First-principles data

## AlSi₂ON₃ in P2₁/m
DD-r2SCANH results
computed band gap: 6.47 eV
measured: AlSi2ON3 (beta-sialon, P63/m): band gap 6.2 eV (ceramic)

## LiAg₂Sb in Cmcm
r2SCAN results
computed band gap: 0.00 eV

## AlTaN₂ in P6₃/mmc
r2SCAN results
computed band gap: 1.23 eV

## Be6Al4Si8C11N4 in Cm
DD-r2SCANH results
computed band gap: 1.87 eV

## LiCu3Bi8Te2 in R3m
r2SCAN+rVV10 results
computed band gap: 0.00 eV

## CrMoO₆ in P2₁/c
r2SCAN results
computed band gap: 2.28 eV

## LiCo₄GaO₈ in F4̄3m
r2SCAN+U results
computed band gap: 2.53 eV

## NaLiCa₄Sb₂O₂ in Pmm2
HSE06 results
computed band gap: 1.56 eV

## NaIrSe₂ in P3̄m1
DD-r2SCANH with spin-orbit coupling results
computed band gap: 1.73 eV

## CsCoO₂ in Cmcm
r2SCAN+U results
computed band gap: 2.29 eV

## Tb₄Ga₂O₉ in P2₁/c
HSE06 results
remark: 4f levels left out
computed band gap: 5.22 eV

## Mg₂SnTa₂O₉ in R3̄c
HSE06 results
computed band gap: 5.46 eV